| Crystal | Symmetry | Case | Theory | Remark | Result | experiment |
|---|---|---|---|---|---|---|
| MgCdSc8Zr2 | I4/mmm | - | DFT-r2SCAN | - | a-axis lattice constant 4.579 Å; c lattice constant 27.16 Å; crystal density 3.959 g/cm³; avg. NN distance r$_{NN}$ 3.165 Å; minimum first-shell coordination distance d$_{min}$ of Mg 3.131 Å; longest Mg bond length in the first coordination shell 3.238 Å | - |
| CuInO$_2$ | No. 12 | - | DFT-r2SCAN | - | a-axis lattice constant 5.736 Å; cell parameter along the b axis 3.311 Å; c lattice constant 6.101 Å; crystal density 6.348 g/cm³; avg. NN distance r$_{NN}$ 1.923 Å; average bond length from In to its 6 closest atoms 2.187 Å | - |
| T′-phase La$_2$CuO$_4$ | - | (001) plane strained biaxially by -2% | DFT-r2SCAN | - | a-axis lattice constant 3.911 Å; c lattice constant 12.80 Å; crystal density 6.875 g/cm³; avg. NN distance r$_{NN}$ 2.183 Å; minimum first-shell coordination distance d$_{min}$ of Cu 1.956 Å; longest Cu bond length in the first coordination shell 1.956 Å | unstrained La2CuO4 (Cmce): density = 7.03 g/cm³ (single crystal, annealed in N2); unstrained La2CuO4 (tetragonal K2NiF4 type, I4/mmm): a = 3.778, c = 13.093 Å |
| PtIr$_2$Cu$_3$ | No. 187 | (0001) plane strained biaxially by +2.25% | DFT-r2SCAN | - | a-axis lattice constant 2.734 Å; c lattice constant 12.68 Å; crystal density 15.58 g/cm³; avg. NN distance r$_{NN}$ 2.631 Å; minimum first-shell coordination distance d$_{min}$ of Pt 2.662 Å; longest Pt bond length in the first coordination shell 2.734 Å | - |
| Zn3Cd2In2S8 | F222 | -3.6% biaxial strain in the (001) plane | DFT-HSE06 | - | a-axis lattice constant 10.63 Å; cell parameter along the b axis 10.79 Å; c lattice constant 11.86 Å; crystal density 4.430 g/cm³; avg. NN distance r$_{NN}$ 2.360 Å; minimum first-shell coordination distance d$_{min}$ of Zn 2.293 Å | - |
| MnHgCl2 | C2/m | - | DFT-PBEsol | - | a-axis lattice constant 6.152 Å; cell parameter along the b axis 3.569 Å; crystal density 5.308 g/cm³; avg. NN distance r$_{NN}$ 2.757 Å; conventional unit-cell parameter β 102.5 °; minimum first-shell coordination distance d$_{min}$ of Mn 2.490 Å | - |
| In$_2$AlBAs$_4$ | No. 38 | at 1 GPa | DFT-r2SCAN | - | a-axis lattice constant 3.969 Å; cell parameter along the b axis 7.942 Å; c lattice constant 11.52 Å; crystal density 5.188 g/cm³; avg. NN distance r$_{NN}$ 2.323 Å; minimum first-shell coordination distance d$_{min}$ of B 2.141 Å | - |
| AsOF | No. 2 | at 4 GPa | r2SCAN+D3(BJ) | - | a-axis lattice constant 3.926 Å; cell parameter along the b axis 4.497 Å; c lattice constant 4.780 Å; crystal density 4.678 g/cm³; avg. NN distance r$_{NN}$ 1.779 Å; minimum first-shell coordination distance d$_{min}$ of F 1.775 Å | - |
| brownmillerite-type Sr$_2$In$_2$O$_5$ | - | (100) plane strained biaxially by +2.4% | DFT-r2SCAN | - | a-axis lattice constant 15.48 Å; cell parameter along the b axis 6.213 Å; c lattice constant 5.977 Å; crystal density 5.601 g/cm³; avg. NN distance r$_{NN}$ 2.182 Å; minimum first-shell coordination distance d$_{min}$ of In 2.029 Å | Sr2In2O5 (Ima2): a = 15.84, b = 6.049, c = 5.81 Å (diffraction, on the paper's own axes) |
| D019 Ni$_3$In | - | under uniaxial strain of -2.4% in the [1-100] direction | DFT-r2SCAN | - | a-axis lattice constant 5.209 Å; c lattice constant 4.201 Å; crystal density 9.613 g/cm³; avg. NN distance r$_{NN}$ 2.499 Å; minimum first-shell coordination distance d$_{min}$ of Ni 2.463 Å; longest Ni bond length in the first coordination shell 2.876 Å | unstrained Ni3In (DO19, P63/mmc): a = 5.33, c = 4.25 Å |
| HfTi$_2$C$_3$ | No. 164 | at 5 GPa | DFT-PBEsol | - | a-axis lattice constant 3.645 Å; c lattice constant 13.01 Å; crystal density 6.884 g/cm³; avg. NN distance r$_{NN}$ 2.092 Å; minimum first-shell coordination distance d$_{min}$ of Ti 2.083 Å; longest Ti bond length in the first coordination shell 2.194 Å | - |
| Mg$_2$SeTe | No. 166 | (0001) plane strained biaxially by -2.4% | DFT-r2SCAN | - | a-axis lattice constant 3.940 Å; c lattice constant 20.06 Å; crystal density 4.715 g/cm³; avg. NN distance r$_{NN}$ 2.791 Å; minimum first-shell coordination distance d$_{min}$ of Mg 2.757 Å; longest Mg bond length in the first coordination shell 2.892 Å | - |
| B2 AlCo | - | - | DFT-r2SCAN | doubtful | a-axis lattice constant 2.823 Å; crystal density 6.339 g/cm³; avg. NN distance r$_{NN}$ 2.445 Å; average bond length from Al to its 8 closest atoms 2.445 Å | a = 2.863 Å (B2), density = 6.1 g/cm³ |
| NaLiAg$_2$HfS$_4$ | No. 111 | - | DFT-r2SCAN | - | a-axis lattice constant 6.047 Å; c lattice constant 6.109 Å; crystal density 4.107 g/cm³; avg. NN distance r$_{NN}$ 2.502 Å; minimum first-shell coordination distance d$_{min}$ of Hf 2.395 Å; longest Hf bond length in the first coordination shell 2.395 Å | - |
| CdNbPt$_2$ | No. 123 | - | DFT-r2SCAN | - | a-axis lattice constant 2.880 Å; c lattice constant 8.017 Å; crystal density 14.87 g/cm³; avg. NN distance r$_{NN}$ 2.818 Å | - |
| Ti2GaN | P63/mmc | - | DFT-r2SCAN | - | a-axis lattice constant 2.997 Å; c lattice constant 13.25 Å; crystal density 5.781 g/cm³; avg. NN distance r$_{NN}$ 2.252 Å | a = 3 Å (hexagonal), density = 5.75 g/cm³ (theoretical density from lattice parameters) |